{"formula": "Co3Cu2Ni", "sg": "Cm", "xc": "MACE-MPA-0 (machine-learned potential)", "K_0 [GPa]": 179}
{"formula": "In6SSe5", "case": "free-standing 2D crystal", "xc": "r²SCAN", "length of lattice vector a [Å]": 4.011, "lattice parameter b [Å]": 20.82, "average nearest-neighbor distance [Å]": 2.620, "out-of-plane distance between the outermost atoms [Å]": 5.372, "minimum first-shell coordination distance d_min of In [Å]": 2.538, "largest In–ligand distance in the first coordination shell [Å]": 2.798}
{"formula": "zinc-blende GeSi", "case": "(001) biaxial strain, ε = -0.8%", "xc": "PBEsol", "ρ_calc [g cm⁻³]": 3.977, "average nearest-neighbor distance [Å]": 2.390, "minimum first-shell coordination distance d_min of Ge [Å]": 2.390, "largest Ge–ligand distance in the first coordination shell [Å]": 2.390, "relative change in the (001) interplanar spacing [%]": 0.604}
{"formula": "AgP2", "sg": "P2_1/c", "xc": "PBEsol", "length of lattice vector a [Å]": 6.141, "lattice parameter b [Å]": 5.020, "length of lattice vector c [Å]": 7.759, "ρ_calc [g cm⁻³]": 5.146, "average nearest-neighbor distance [Å]": 2.282, "interaxial angle β in the conventional cell [deg]": 113.6, "measured": "a = 6.217, b = 5.059, c = 7.806 Å (on the paper's own axes), density = 5.01 g/cm³"}
{"formula": "Sr2ZrPbO6", "sg": "Fm-3m", "xc": "PBEsol", "average volume per atom [Å³ per atom]": 14.5}
{"formula": "AlGaIn2Sb4", "sg": "P3m1", "xc": "PET-OMat-S (machine-learned potential)", "elastic stiffness constant C44 [GPa]": 17.76}
{"formula": "Fe3NiB2", "sg": "Cmcm", "case": "+2% biaxial strain in the (001) plane", "xc": "r²SCAN", "length of lattice vector a [Å]": 7.252, "lattice parameter b [Å]": 7.411, "length of lattice vector c [Å]": 4.111, "ρ_calc [g cm⁻³]": 7.451, "average nearest-neighbor distance [Å]": 2.142, "minimum first-shell coordination distance d_min of Fe [Å]": 2.192}
{"formula": "AlAsInP", "sg": "Pmm2", "case": "+2% uniaxial strain parallel to [100]", "xc": "GW (G0W0 from PBE)", "calculated band gap [eV]": 1.54}